formula, space group, system, theory, remark, result, measured
InCsCl2, Cmcm, at the lattice parameters of CsNaCl2, DFT (r2SCAN), -, hole effective mass (harmonic mean over directions) 0.625 m_0, -
NaCl-type RbI, -, -, DFT (r2SCAN), -, hole effective mass (harmonic mean over directions) 1.217 m_0, -
D023 Al3Zr, -, -, PET-OMAD-S (machine-learned potential), -, volume 17.0 Å3/atom, volume = 17.26 Å³/atom (diffraction)
In3Ag5O4, C2/m, -, MACE-MPA-0 (machine-learned potential), -, frequency of the lowest Γ-point optical mode (negative values denote imaginary frequencies) -53.15 cm-1, -
Sn3Si2C3, P3m1, at the lattice parameters of Ge3Si2C3, rev-vdW-DF2, -, average DOS within approximately ±0.2 eV of the Fermi level 0.242 states/eV per atom, -
ordered Sn1.5Ge0.5C, P63mc, -, DFT (r2SCAN), -, volume 19.8 Å3/atom, -
Mn4AgO8, R-3m, +0.8% [11-20] uniaxial strain, MACE-MPA-0 (machine-learned potential), -, volume 13.6 Å3/atom, -
Mg2CdZnO4, P3m1, at 6 GPa, DFT (LDA), doubtful, average high-frequency dielectric constant 4.169, -
BiK2SbF12, Cmmm, +3% [100] uniaxial strain, DFT-PBEsol, -, maximum first-shell K–neighbour separation r_max 2.688 Å, -
CdSb, Pbca, -2% (010) biaxial strain, DFT-PBE, -, mean in-plane stress σ_∥ (positive = tensile) -1.158 GPa, -
SbTe3, R3m, -, PET-MAD-S 1.6 (machine-learned potential), -, volume 31.5 Å3/atom, -
ordered Ta1.5Nb0.5O5, Amm2, "-3.6% biaxial strain in (001), no Poisson relaxation", DFT-PBEsol, doubtful, hole effective mass (harmonic mean over directions) 1.698 m_0, -
Ga2PtLi, Fm-3m, -, WC, -, average DOS within approximately ±0.2 eV of the Fermi level 0.224 states/eV per atom; mean Fermi velocity ⟨v_F⟩ 10.81 10⁵ m/s, -
VTl2CS, P-6m2, -, DFT-PBE, -, net magnetization 0.18 Bohr magnetons per atom, -
MgPbCl2Br2, Cm, -, DFT (LDA), -, calculated direct band gap 3.452 eV, -
NiHo3Ge2, Pnma, -, DFT-PBE, -, E_f -0.80 eV atom⁻¹, -
InSc2YN4, I-4m2, -, DFT-PBE, -, volume 12.9 Å3/atom, -
ordered W0.4Mo0.6, Fmmm, -, DFT (LDA), -, average DOS within approximately ±0.2 eV of the Fermi level 0.559 states/eV per atom, -
InGa4P5, Imm2, +3% uniaxial strain along [100], DFT-PBE, -, average electron effective mass 0.08 m_0, -
NbOCl3, P42/mnm, -3.6% (001) biaxial strain, r2SCAN+D3(BJ), -, ε_zz (z normal to the (001) plane) 0.329 %, -
rock salt LiCl, Fm-3m, -1% [111] uniaxial strain, GW (G0W0@LDA), -, calculated direct band gap 8.950 eV, "unstrained LiCl (NaCl structure, Fm-3m): band gap = 9.5 eV (approximate value)"
PbTiBa2O6, Fm-3m, -, DFT-PBEsol, -, average electron effective mass 0.37 m_0, -
MgCdZn2O4, P1, P1 order with 47% unlike pairs, HSE06@PBE, -, calculated band-gap energy 2.39 eV, -
Li8SnO6, P63cm, -, DFT (r2SCAN), -, volume 9.8 Å3/atom, Li8SnO6 (R-3): volume = 8.77 Å³/atom (diffraction)